Calculated properties

LDA gives tetragonal Pb2CaSbBr2Cl (space group P4/mmm) a DOS near E_F (about ±0.2 eV) of 0.195 states/eV per atom.

HSE predicts that monoclinic ordered Y2Sc0.5Al0.5N3 (space group C2/m) has a formation energy per atom of -1.61 eV/atom.

HSE03 predicts that tetragonal Mn3FeAl4 (space group P4/mmm) (+3% biaxial strain parallel to (110), zero out-of-plane strain) (remark: doubtful: it relaxed to a cell whose proportions differ from the given one's by over 8%) has a DOS near E_F (about ±0.2 eV) of 0.363 states/eV per atom, a spin polarisation near the Fermi level of -49.57 %, a max. atomic spin moment m_s of 4.116 μB, an E_strained − E_unstrained of 12.25 meV atom⁻¹ and an average of the two in-plane principal stresses (tension taken as positive) of 4.486 GPa.

PET-OMat-S (machine-learned potential) gives tetragonal ordered AgIn0.5Ga0.5S2 (space group I-42m) a V/N of 23.6 Å³/atom.

vdW-DF-cx gives tetragonal ZnIn2 (space group I4/mcm) a compression modulus of 51 GPa.

TM predicts that cubic ordered Mg0.75Cd0.25Te (space group P-43m) has a calculated smallest direct gap of 2.187 eV. Experimentally, Mg0.75Cd0.25Te (alloy, F-43m) has a band gap of 2.8 eV (film).

HISS predicts that TiNi4 (space group I4/m) has a softest optical mode frequency at q = 0 (negative if unstable) of 158.7 cm⁻¹.

LDA predicts that Ga4SiGe3O14 (space group R-3m) (remark: doubtful: it includes the strain energy of another functional's geometry) has a formation energy per atom of -2.07 eV/atom.

PET-OMat-S (machine-learned potential) predicts that rhombohedral Cu4Ni2Sn3Sb3 (space group R32) has a shear modulus (VRH average) of 32.71 GPa, a polycrystalline Young's modulus (Hill) of 87.66 GPa, a highest Γ-point phonon frequency of the simulation cell of 233.4 cm⁻¹, a mixing energy relative to Ni2SnSb and Cu2SnSb in the P-6m2 structure of -3.030 meV atom⁻¹, a ν (Hill average) of 0.340 and a polycrystalline longitudinal elastic wave velocity v_l of 4.080 km/s.

GGA-PBEsol predicts that anti-rutile dititanium nitride (remark: without LO-TO splitting) has a highest phonon wavenumber at q = 0 (without LO–TO splitting) of 658 cm⁻¹.

GGA-PBEsol gives Pb7CdTe8 (space group Pmmm) a Debye temperature from elastic constants of 176.9 K.

TM gives Co3Al2Ga (space group P-3m1) a formation energy per atom of -0.54 eV/atom.

GGA-PBEsol predicts that tetragonal AuPt2Zn (space group I-4m2) ((001) plane strained biaxially by -2%) has a softest optical mode frequency at q = 0 (negative if unstable) of 89.24 cm⁻¹.

r²SCAN predicts that rhombohedral ordered Cd0.2Hg0.8Se0.2Te0.8 (space group R3m) ((11-20) plane strained biaxially by +3%) has a lattice strain perpendicular to the (11-20) planes of -2.606 %.

r²SCAN gives monoclinic TiSi3O8 (space group C2/m) an avg. NN distance at the Ti site (6 neighbors) of 1.926 Å.

PET-OMat-S (machine-learned potential) predicts that tetragonal BeCN2 (space group I-42d) (at p = 3 GPa) has a mean κ_lat (T = 300 K) of 22.79 W/m·K, an in-plane (⊥ c) lattice thermal conductivity at room temperature of 19.01 W/m·K, a κ_ph ∥ c at room temperature of 30.33 W/m·K and an isotropic average of the lattice thermal conductivity tensor at room temperature in the absence of isotopic disorder of 22.82 W/m·K.

SevenNet-0 (machine-learned potential) gives tetragonal LiCd2GaTe4 (space group I-42m) a formation energy per atom of -0.57 eV/atom.

RPA@r2SCAN gives Ni3Si (space group I4/mmm) a formation energy per atom of -0.32 eV/atom. When Ni3Si (Pm-3m) is measured, the formation enthalpy is -149 kJ/mol (298 K).

GGA-PBEsol predicts that tetragonal AlB4N5 (space group I-4m2) (+2% uniaxial strain parallel to [110]) has a softest optical mode frequency at q = 0 (negative if unstable) of 242.1 cm⁻¹, a mean κ_lat (T = 300 K) of 230.3 W/m·K, an in-plane (⊥ c) lattice thermal conductivity at room temperature of 283.6 W/m·K and an isotropic average of the lattice thermal conductivity tensor at room temperature in the absence of isotopic disorder of 266.6 W/m·K.

revTPSS gives cubic CaAgAl4 (space group F-43m) a V/N of 19.4 Å³/atom.

rVV10 gives monoclinic Hf3Se4Te2 (space group C2/m) ((100) plane strained biaxially by -4.5%) a V/N of 27.4 Å³/atom.

r²SCAN predicts that rhombohedral BaB2HfO6 (space group R-3c) has a unit-cell parameter a of 5.154 Å, a lattice constant c of 33.95 Å, a ρ of 5.528 g/cm^3 and a mean NN distance of 1.583 Å.

GGA-PBEsol predicts that tetragonal RbCo2P2 (space group I4/mmm) has a calculated energy gap of 0.00 eV.

r²SCAN predicts that orthorhombic ordered HfTa0.5Nb0.5Ge (space group Immm) has a DOS near E_F (about ±0.4 eV) of 0.443 states/eV per atom.

GGA-PBEsol gives GaAlB2Sb4 (space group Amm2) a softest optical mode frequency at q = 0 (negative if unstable) of 49.02 cm⁻¹.

PBEsol+DMFT gives tetragonal Ti2WIn (space group P4/mmm) a maximum dynamically screened moment of a d shell in the paramagnetic state of 0.086 μB, a largest instantaneous d-shell magnetic moment of 1.612 μB and a quasiparticle mass enhancement factor m*/m_b of 1.119.

GGA-PBEsol gives tetragonal LaIrSi (space group P4/nmm) a C44 of 32.94 GPa, a ν (Hill average) of 0.236, a polycrystalline longitudinal elastic wave velocity v_l of 3.854 km/s, a S-wave velocity of the polycrystalline material of 2.264 km/s and a Debye temperature from elastic constants of 272.5 K. Measurements on LaIrSi (P213) find a Debye temperature of 205 K (polycrystal, calorimetric, T^3 term of the low-temperature heat capacity).

N12 gives rhombohedral CsRbPdH2 (space group R3m) a formation energy per atom of -0.11 eV/atom.

PBEsol+U predicts that MnTiF6 (space group Fm-3m) (+1% uniaxial strain along [111]) has a max. atomic spin moment m_s of 4.252 μB, an E_strained − E_unstrained of 0.082 meV atom⁻¹ and a stress along the uniaxial loading direction (positive for tension) of 0.211 GPa.

HSE predicts that VNi (space group P2/m) has a V/N of 11.5 Å³/atom.

BEEF-vdW gives trigonal Ti3S2Se4 (space group P3m1) ((0001) plane strained biaxially by -0.5%) a DOS near E_F (about ±0.2 eV) of 0.295 states/eV per atom, an E_strained − E_unstrained of 0.615 meV atom⁻¹ and an average of the two in-plane principal stresses (tension taken as positive) of -0.610 GPa.

GGA-PBEsol predicts that orthorhombic CaNiSe2 (space group Cmcm) has a DOS near E_F (about ±0.2 eV) of 0.505 states/eV per atom.